When ZrV4W (#216) (pressurized to 3 GPa) is calculated with SevenNet-l3i5 (machine-learned potential), the volume is 15.2 Å³ per atom.
Experimentally, LaTaO4 (Cmc21) has a volume of 13.61 Å³/atom (diffraction). When orthorhombic lanthanum tantalate is calculated with SevenNet-0+D3(BJ) (machine-learned potential), the volume is 13.7 Å³ per atom.
When Cr4Al (#12) is calculated with r2SCAN, the volume is 11.8 Å³ per atom.
When La6ZnGaIn4 (I4/mmm) is calculated with r2SCAN+D3(BJ)+SOC, the volume is 28.9 Å³ per atom.
When HfNb2Mn3 (#123) is calculated with LDA, the volume is 13.9 Å³ per atom.
When NiPt3Cu8 (P-3m1) is calculated with HSEsol, the volume is 12.4 Å³ per atom.
When In4Al2NSbAs4 (#6) (+1.5% uniaxial deformation along [100]) is calculated with vdW-DF3-opt2, the volume is 25.5 Å³ per atom.
In experiments on unstrained ScAuGe (P63mc), the volume is 18.34 Å³/atom (diffraction). We ran r2SCAN on ScAuGe (#216) (+0.8% uniaxial deformation along [111]) and found that its volume is 20.3 Å³ per atom.